First-principles data

- Tl₂CdSe₂O₆ (space group R-3m): r²SCAN ρ 6.857 g/cm^3, mean nearest-neighbour (NN) spacing 1.983 angstrom, a-axis lattice constant 5.773 angstrom, lattice parameter c 19.51 angstrom, average Tl-site bond length (9 nearest neighbors) 3.061 angstrom
- GeZrO₄ (space group R-3m): r²SCAN ρ 6.269 g/cm^3, mean nearest-neighbour (NN) spacing 2.022 angstrom, a-axis lattice constant 3.570 angstrom, lattice parameter c 32.81 angstrom, average Ge-site bond length (8 nearest neighbors) 2.083 angstrom
- InScO₃ (space group P6₃/mmc): GGA-PBEsol ρ 5.398 g/cm^3, mean nearest-neighbour (NN) spacing 2.082 angstrom, a-axis lattice constant 3.431 angstrom, lattice parameter c 12.54 angstrom, average In-site bond length (6 nearest neighbors) 2.230 angstrom
- Cd₂SeS (space group F-43m): GGA-PBE ρ 4.996 g/cm^3, mean nearest-neighbour (NN) spacing 2.605 angstrom, a-axis lattice constant 12.13 angstrom
- Co3NiSn4 (space group R3): GGA-PBE ρ 9.244 g/cm^3, mean nearest-neighbour (NN) spacing 2.615 angstrom, a-axis lattice constant 7.116 angstrom, lattice parameter c 8.729 angstrom, average Sn-site bond length (13 nearest neighbors) 2.895 angstrom
- HgPbSTe (space group R3m): GGA-PBEsol ρ 7.581 g/cm^3, mean nearest-neighbour (NN) spacing 2.723 angstrom, a-axis lattice constant 4.797 angstrom, lattice parameter c 18.72 angstrom, average Pb-site bond length (4 nearest neighbors) 2.849 angstrom
- lead zirconate titanate 50/50 (space group Amm2): GGA-PBE ρ 7.446 g/cm^3, mean nearest-neighbour (NN) spacing 2.033 angstrom
- AgGaSeTe (space group I2₁2₁2₁): GGA-PBEsol ρ 5.913 g/cm^3, mean nearest-neighbour (NN) spacing 2.536 angstrom, a-axis lattice constant 6.020 angstrom, b 6.185 angstrom, lattice parameter c 11.59 angstrom, average Ag-site bond length (4 nearest neighbors) 2.677 angstrom
- GePbCSn (space group P3m1): GGA-PBEsol ρ 7.746 g/cm^3, mean nearest-neighbour (NN) spacing 2.361 angstrom, a-axis lattice constant 3.481 angstrom, lattice parameter c 8.387 angstrom, d_avg (Pb site to first-shell neighbours) 2.400 angstrom
- WMoO₅ (space group I4mm): r²SCAN ρ 4.825 g/cm^3, mean nearest-neighbour (NN) spacing 1.870 angstrom, a-axis lattice constant 5.236 angstrom, lattice parameter c 9.034 angstrom, average W-site bond length (5 nearest neighbors) 1.879 angstrom
- titanium (space group Fm-3m): GGA-PBEsol ρ 4.763 g/cm^3, mean nearest-neighbour (NN) spacing 2.868 angstrom, a-axis lattice constant 4.057 angstrom, shortest distance between titanium and a neighbouring atom 2.868 angstrom [experiment: Ti (P63/mmc): density = 4.5 g/cm³ (wire); Ti (fcc, Fm-3m): a = 4.116 Å (film, nanostructure, nanocrystalline, ECR plasma sputtered on NaCl, X-ray and electron diffraction)]
- Fe₃Co₃Mg₂C₂ (space group P4mm): GGA-PBEsol ρ 6.547 g/cm^3, mean nearest-neighbour (NN) spacing 2.023 angstrom, a-axis lattice constant 3.752 angstrom, lattice parameter c 7.513 angstrom, average Mg-site bond length (12 nearest neighbors) 2.654 angstrom
- GeSnPSb (space group R3m): PBE+D3(BJ) ρ 4.808 g/cm^3, mean nearest-neighbour (NN) spacing 2.601 angstrom, a-axis lattice constant 3.968 angstrom, lattice parameter c 26.15 angstrom, average Ge-site bond length (3 nearest neighbors) 2.531 angstrom
- α-cristobalite silicon(IV) oxide: GGA-PBEsol ρ 2.257 g/cm^3, mean nearest-neighbour (NN) spacing 1.616 angstrom, a-axis lattice constant 5.024 angstrom, lattice parameter c 7.004 angstrom, shortest distance between silicon and a neighbouring atom 1.616 angstrom [experiment: density = 2.3 g/cm³ (cristobalite, tetragonal), a = 4.97, c = 6.93 Å (α-cristobalite, 298 K)]
- C₃Si₅ (space group Amm2): GGA-PBEsol ρ 2.996 g/cm^3, mean nearest-neighbour (NN) spacing 1.827 angstrom, a-axis lattice constant 2.828 angstrom, b 7.001 angstrom, lattice parameter c 9.880 angstrom, d_avg (C site to first-shell neighbours) 1.793 angstrom
- chalcopyrite zinc tin diarsenide: GGA-PBEsol ρ 5.528 g/cm^3, mean nearest-neighbour (NN) spacing 2.495 angstrom, a-axis lattice constant 5.845 angstrom, lattice parameter c 11.74 angstrom, average Zn-site bond length (4 nearest neighbors) 2.452 angstrom [experiment: density = 5.53 g/cm³ (298 K, pycnometry), a = 5.852 Å]
- Co₄B₃ (space group C2/c): GGA-PBEsol ρ 7.920 g/cm^3, mean nearest-neighbour (NN) spacing 1.946 angstrom, a-axis lattice constant 6.239 angstrom, b 4.847 angstrom, lattice parameter c 7.569 angstrom, angle between the a and c axes of the conventional cell 100.7 °
- In₄P₂AsSb (space group I-42m): r²SCAN ρ 5.207 g/cm^3, mean nearest-neighbour (NN) spacing 2.617 angstrom, a-axis lattice constant 6.121 angstrom, lattice parameter c 24.44 angstrom
- InBNP (space group P-6m2): rev-vdW-DF2 ρ 4.083 g/cm^3, mean nearest-neighbour (NN) spacing 2.364 angstrom, a-axis lattice constant 4.138 angstrom, lattice parameter c 4.680 angstrom, average In-site bond length (3 nearest neighbors) 2.356 angstrom
- Sr₃SnTi₂O₉ (space group P4/mmm): GGA-PBE ρ 5.383 g/cm^3, mean nearest-neighbour (NN) spacing 2.140 angstrom, a-axis lattice constant 4.002 angstrom, lattice parameter c 11.97 angstrom, average Sr-site bond length (12 nearest neighbors) 2.827 angstrom
- TaNbAsSb (space group Imm2): GGA-PBE ρ 10.03 g/cm^3, mean nearest-neighbour (NN) spacing 2.674 angstrom, a-axis lattice constant 3.555 angstrom, b 3.625 angstrom, lattice parameter c 12.09 angstrom, average Sb-site bond length (6 nearest neighbors) 2.783 angstrom
- SnHfSi₂O₈ (space group Imm2): r²SCAN ρ 6.627 g/cm^3, mean nearest-neighbour (NN) spacing 1.806 angstrom, a-axis lattice constant 6.345 angstrom, b 6.409 angstrom, lattice parameter c 5.933 angstrom, average Hf-site bond length (6 nearest neighbors) 2.042 angstrom
- C15 ZrZn2 (space group Fd-3m), -1% uniaxial strain along [001]: GGA-PBEsol ρ 7.720 g/cm^3, mean nearest-neighbour (NN) spacing 2.703 angstrom, d_min(Zr–first shell) 2.989 angstrom, longest Zr bond length in the first coordination shell 3.142 angstrom [experiment: unstrained ZrZn2 (cubic, Fd-3m): density = 7.16 g/cm³]
- MgCuO₂ (space group P4mm), at 16 GPa: rev-vdW-DF2 ρ 5.127 g/cm^3, mean nearest-neighbour (NN) spacing 1.922 angstrom, d_min(O–first shell) 1.890 angstrom, longest O bond length in the first coordination shell 2.042 angstrom, ΔV/V -25.96 %
- Ta₂Al₃C₄ (space group P6₃/mmc): r²SCAN ρ 8.130 g/cm^3, mean nearest-neighbour (NN) spacing 2.051 angstrom, a-axis lattice constant 3.282 angstrom, lattice parameter c 21.49 angstrom, average Ta-site bond length (6 nearest neighbors) 2.326 angstrom
- WReO₆ (space group P4/mmm): LDA ρ 7.222 g/cm^3
- ScInN₂ (space group P4/mmm): GGA-PBE ρ 6.349 g/cm^3, mean nearest-neighbour (NN) spacing 2.297 angstrom
- ReMo₃Se₈ (space group Imm2): PBE+D3(BJ) ρ 7.807 g/cm^3, mean nearest-neighbour (NN) spacing 2.520 angstrom, a-axis lattice constant 3.254 angstrom, b 25.48 angstrom, lattice parameter c 5.675 angstrom, average Re-site bond length (6 nearest neighbors) 2.521 angstrom
- rock-salt scandium(III) nitride: GGA-PBE ρ 4.280 g/cm^3, mean nearest-neighbour (NN) spacing 2.253 angstrom, a-axis lattice constant 4.506 angstrom, average Sc-site bond length (6 nearest neighbors) 2.253 angstrom [experiment: density = 4.21 g/cm³ (cubic, theoretical (fully dense) density), a = 4.509 Å (diffraction)]
- ZrSi₅Ge₆ (space group P3m1): r²SCAN ρ 4.110 g/cm^3, mean nearest-neighbour (NN) spacing 2.421 angstrom, a-axis lattice constant 3.935 angstrom, lattice parameter c 20.10 angstrom, average Zr-site bond length (4 nearest neighbors) 2.637 angstrom
- Hf₃Ti₂Te₁₀ (space group P-3m1): PBE+D3(BJ) ρ 7.833 g/cm^3, mean nearest-neighbour (NN) spacing 2.821 angstrom, a-axis lattice constant 3.802 angstrom, lattice parameter c 32.29 angstrom, average Ti-site bond length (6 nearest neighbors) 2.765 angstrom
- GaSBr (space group Pmmn): rev-vdW-DF2 ρ 4.359 g/cm^3, mean nearest-neighbour (NN) spacing 2.461 angstrom, a-axis lattice constant 3.554 angstrom, b 5.085 angstrom, lattice parameter c 7.659 angstrom, average Ga-site bond length (6 nearest neighbors) 2.508 angstrom